DFT results

Compound	Symmetry	experiment	Method	Remark	Incompressibility [GPa]
tetragonal Cr₃MnSn₂	#99	-	DFT-PBEsol	-	195
orthorhombic AlTi₃	#59	AlTi3 (P63/mmc): bulk modulus 113 GPa	PET-OMAD-S (machine-learned potential)	-	111
orthorhombic Co₂NiZr₂	#71	-	PET-OMat-S (machine-learned potential)	-	153
hexagonal AuFeP₂Sr₂	#187	-	DFT-PBEsol	not the ground state	70
cubic AgAlPtW	#216	-	DFT-PBEsol	-	206
trigonal AlAsGa₂N₂	#156	-	DFT-PBEsol	-	120
cubic AuMgSc₂	#225	-	PET-OMAD-S (machine-learned potential)	-	79
rhombohedral AlIn₆Sb₇	#160	-	PET-OMat-S (machine-learned potential)	-	41
cubic AuBa₂P	#225	-	DFT-PBEsol	-	44
tetragonal Ag₂MgS₄Si	#111	-	PET-OMat-S (machine-learned potential)	-	58
SrCdZn2Sn	Imm2	-	DFT-PBEsol	-	51
tetragonal Al₄Co₅Ge	#123	-	DFT-PBEsol	-	192